I₃Mg₂MnP in Pmm2 was studied in a learned potential, on a structure that the potential relaxed and DFT didn't, where its volume by a learned potential, on a structure that it relaxed and DFT didn't equals 32.36 Å³ per atom, its formation energy by a learned potential, on a structure that it relaxed and DFT didn't equals -0.940 eV per atom and its energy above rivals by a learned potential, on a structure that it relaxed and DFT didn't equals 106 meV per atom. CaFeP in Pnma was studied in a learned potential, on a structure that the potential relaxed and DFT didn't, where its volume by a learned potential, on a structure that it relaxed and DFT didn't equals 17.86 Å³ per atom, its formation energy by a learned potential, on a structure that it relaxed and DFT didn't equals -0.663 eV per atom and its energy above rivals by a learned potential, on a structure that it relaxed and DFT didn't equals 199 meV per atom. Experimentally, Li4GeO4 (Cmcm) has a volume of 9.60 Å³/atom (diffraction). lithium orthogermanate in C2 was studied in a learned potential, on a structure that the potential relaxed and DFT didn't, where its volume by a learned potential, on a structure that it relaxed and DFT didn't equals 9.54 Å³ per atom, its formation energy by a learned potential, on a structure that it relaxed and DFT didn't equals -2.234 eV per atom and its energy above rivals by a learned potential, on a structure that it relaxed and DFT didn't equals 49 meV per atom. In the lab, Li3BO3 (P21/c) shows a volume of 8.74 Å³/atom (diffraction). lithium orthoborate in P1̄ was studied in a learned potential, on a structure that the potential relaxed and DFT didn't, where its volume by a learned potential, on a structure that it relaxed and DFT didn't equals 8.84 Å³ per atom, its formation energy by a learned potential, on a structure that it relaxed and DFT didn't equals -2.485 eV per atom and its energy above rivals by a learned potential, on a structure that it relaxed and DFT didn't equals 54 meV per atom.